Computed values

monoclinic LaY$_4$AlO$_9$ (Cm, #8) by hybrid DFT (HSE06) -> computed electronic band gap 5.22 eV
triclinic C$_7$H$_5$NO$_5$ (P$\bar{1}$, #2), (001) in-plane biaxial strain of -1.5% by rVV10 -> harmonic mean of the directional hole effective masses 2.471 m_e, energy difference ΔE with respect to the unstrained lattice 0.376 meV per atom, mean biaxial stress (tension positive) -0.438 GPa
δ-TaN (Fm$\bar{3}$m, #225) by SevenNet-0 (machine-learned potential) -> V/N 10.8 Å^3/atom [observed: TaN (P6/mmm): volume = 11.28 Å³/atom (diffraction)]
Pb3STe2 (Immm), +3% biaxial strain in the (010) plane, other dimensions held by GLLB-SC (remark: doubtful) -> electron effective mass m* 0.19 m_e
orthorhombic Ag$_3$BrI$_2$ (Imm2, #44) by PET-OMAD-S (machine-learned potential) -> formation energy from the elements -0.32 eV/atom
tetragonal In$_2$PSb (P$\bar{4}$m2, #115), pressurized to 6 GPa by DFT (r2SCAN) -> relative volume variation -7.916 %
tetragonal CoCuO$_4$ (I4$_1$md, #109) by DFT (r2SCAN) -> magnetic moment per atom 0.33 μB per atom
trigonal NiGe$_4$ (P3$_1$21, #152) by hybrid DFT (HSE06) -> computed electronic band gap 0.00 eV
trigonal Ta$_3$CrW$_2$C$_3$ (P3m1, #156), at the lattice parameters of Ta$_3$NbW$_2$C$_3$ by DFT (r2SCAN) -> near-Fermi-level density of states (DOS, window half-width ≈ 0.2 eV) 0.400 states/eV per atom, Hill-averaged shear modulus G$_H$ 127.4 GPa, Hill Young's modulus E$_H$ 319.9 GPa, second-order elastic constant C$_{11}$ 428.3 GPa, second-order elastic constant C$_{12}$ 124.5 GPa, second-order elastic constant C$_{13}$ 117.9 GPa
orthorhombic Ca$_2$CdCuO$_4$ (Cmmm, #65) by DFT (r2SCAN) (remark: doubtful: two programs disagree under PBEsol) -> extinction coefficient at 589 nm 1.142
tetragonal KGdTe$_4$ (P4/nbm, #125) by r2SCANh -> magnetic moment per atom 1.17 μB per atom
Zr3TiBi4 (P3m1) by hybrid DFT (HSE06) -> V/N 25.5 Å^3/atom
monoclinic MgAg$_2$SiTeSe$_3$ (Cc, #9) by hybrid DFT (HSE06) -> computed electronic band gap 0.00 eV
ZnTi4In5 (P4/mmm) by vdW-DF3-opt2 -> V/N 19.0 Å^3/atom
tetragonal Au$_2$Bi$_2$O$_2$SSe (P4mm, #99) by r2SCAN+D3(BJ) -> formation energy from the elements -0.61 eV/atom
Mg4ZnSeTe4 (Cm), +2.25% biaxial strain in the (001) plane, other dimensions held by hybrid DFT (HSE06) (remark: doubtful) -> harmonic mean of the directional hole effective masses 0.422 m_e
orthorhombic CoNiAgCu (Pmm2, #25) by DFT (r2SCAN) -> B$_0$ 154 GPa
hexagonal LuV$_2$ (P6/mmm, #191) by PBEsol+SOC -> near-Fermi-level density of states (DOS, window half-width ≈ 0.2 eV) 1.230 states/eV per atom
PbFI, sheet, uniaxially strained in-plane by +2%, normal to a shortest lattice vector, remaining dimensions unchanged by DFT (PBEsol) -> lowest Γ-point phonon frequency excluding acoustic modes (imaginary reported as negative) 35.80 cm-1
Fe2CuPdTe8 (C2/m) by GAM -> magnetic moment per atom 0.20 μB per atom
Zr5WZn2 (I4/mmm), -2% biaxial strain in the (110) plane by HSE03+SOC -> computed electronic band gap 0.00 eV
Au8Ag (I4/mmm) by DFT (PBEsol) -> near-Fermi-level density of states (DOS, window half-width ≈ 0.2 eV) 0.253 states/eV per atom
orthorhombic Nb$_3$Co$_4$Ge$_4$ (Immm, #71) by BEEF-vdW -> formation energy from the elements -0.32 eV/atom
cubic K$_2$PdF$_6$ (Fm$\bar{3}$m, #225) by DD-PBE0 -> computed electronic band gap 7.83 eV